First-principles data

At the GAM level, MgBr2 [Fm-3m] (remark: doubtful: the cell is unstable against strain in DFT) shows a c11 of 101.5 GPa, a c12 of 2.19 GPa and a c44 of -16.91 GPa.
At the GGA-PBEsol level, monoclinic Al3 Ba1 Cu6 Eu2 [#12] shows a d_min(Cu–first shell) of 2.463 angstrom and a maximum first-shell bond length around copper of 2.627 angstrom.
Measurements on CaSiO3 (P-1) find a volume of 12.18 Å³/atom (diffraction). According to GAM, davemaoite (CaSiO3) [#221] has an average volume per atom of 9.4 Å³/atom.
At the HSE level, tetragonal Ga1 Mo1 Rh6 [#123] (+2.4% uniaxial strain along [100]) shows a DOS near EF (about ±0.2 eV) of 0.409 states/eV per atom, a strain energy Es of 8.965 meV per atom and a uniaxial stress (+ tensile, − compressive) of 8.428 GPa.